Computed values

Compound; Symmetry; Case; Functional; Volume [A^3/atom]; experiment
SiGe; R-3m; +2% biaxial strain in the (11-20) plane; WC; 22.4; -
HgMgS₂; Cm; -; PET-MAD-S 1.6 (machine-learned potential); 22.2; -
OsAl2; I4/mmm; -; r2SCAN; 13.8; -
HfO₄Zr; I4̄m2; at 2.5 GPa; PET-OMat-S (machine-learned potential); 14.2; -
AlAu₂Mg; Fm3̄m; -; N12; 16.6; -
SnVZr; P4/nmm; -; r2SCAN; 19.5; -
AgPd₄Pt₄; I4/mmm; -; HSE06; 15.2; -
CdS₄SeZn₄; R3m; -; LDA; 20.3; -
NbTaV₃; Cm; at 9 GPa; HSE12s; 14.5; -
IrGa2; Fm-3m; -; PET-OMAD-S (machine-learned potential); 17.0; IrGa2 (Cmcm): volume = 15.32 Å³/atom (diffraction)
Ag₂Hg₂S₅Sc₂Te; P1; -; PBEsol; 25.2; -
MoN; P6₃/mmc; +1.2% biaxial strain in the (10-10) plane; r2SCAN; 10.1; unstrained MoN (P63mc): volume = 10.01 Å³/atom (diffraction)
SiTe₂; Ibam; -; LDA; 30.9; -
Ge₅Sn₃; P4̄m2; +1.5% biaxial strain in the (110) plane; HISS; 27.2; -
B2Al2P3As; P3m1; -; r2SCAN; 16.6; -
MgSSeZn; R3m; at 0.5 GPa; MACE-MPA-0 (machine-learned potential); 23.4; -
Ag5Al; P4/mmm; at 6 GPa; PET-MAD-S 1.6 (machine-learned potential); 16.0; -
MoO₆Zn₃; R3; +2% biaxial strain in the (0001) plane; r2SCAN; 11.5; -
HfSe₂Te₂Zr; P3m1; -; vdW-DF3-opt2; 27.7; -
CoCuPd₈; Cmmm; at 6 GPa; HSE06; 14.0; -
AlGa₂Y₄; R3̄m; -; r2SCAN; 25.5; -
Hf4CN; Cmmm; -; MS1; 15.6; -
PbTi4O9; C2; -; HSE06; 13.8; -
Sc3Ni2Zn; P4/mmm; -; r2SCAN; 16.5; -